- rhombohedral NbBiCs4Br12 [R-3m, #166], on the lattice of Cs4BiNbI12: DFT-PBEsol harmonic average of the effective mass of holes over crystal directions 3.863 m_0
- V2O5 [I4/mmm]: DFT (LDA) volume 14.9 Å³/atom [lab value: V2O5 (Pmmn): volume = 12.80 Å³/atom (292 K, diffraction)]
- trigonal Al$_3$Ga$_5$S$_8$ [P3m1, #156]: PBE+D3(BJ) harmonic average of the effective mass of holes over crystal directions 0.549 m_0
- hexagonal GaInSc$_2$O$_6$ [P$\bar{6}$m2, #187]: SevenNet-l3i5 (machine-learned potential) formation enthalpy -2.53 eV per atom
- tetragonal CuCoLa$_2$Sb$_4$ [P$\bar{4}$m2, #115], -1.5% equibiaxial strain in (001): DFT-PBEsol volume 23.5 Å³/atom
- orthorhombic VNa$_3$As$_2$Cl$_2$ [Fmm2, #42]: DFT-PBE (remark: doubtful) electron effective mass 3.50 m_0
- tetragonal Zn$_6$VTi [P4/mmm, #123]: DFT (r2SCAN) density of states within about 0.2 eV of the Fermi energy 0.605 states/eV per atom
- bismuth trisulfide, ultrathin sheet, with the lattice vectors of Bi$_2$Se$_3$: hybrid DFT (HSE06) E$_{vac}$ − E$_{CBM}$ 5.58 eV
- rhombohedral Zn$_2$Hg$_3$Se$_2$Te$_3$ [R3m, #160]: Stillinger-Weber (force field) volume 29.0 Å³/atom
- NaHSeO4 [P21/c], +2.4% uniaxial strain along [001]: DFT-PBE volume 14.1 Å³/atom [lab value: unstrained NaHSeO4 (P21/c): volume = 13.01 Å³/atom (diffraction)]
- Li4TaIr3O8 [R-3m]: vdW-DF2 volume 11.1 Å³/atom
- Cd4S3Se [P3m1], at 8 GPa: DFT-PBE unit-cell edge length a 4.071 angstrom, c 13.31 angstrom, theoretical density 5.429 g cm⁻³, average nearest-neighbor distance ⟨d$_{NN}$⟩ 2.482 angstrom, shortest S–neighbor distance in the first coordination shell 2.464 angstrom, maximum distance from S to its first-shell neighbors 2.476 angstrom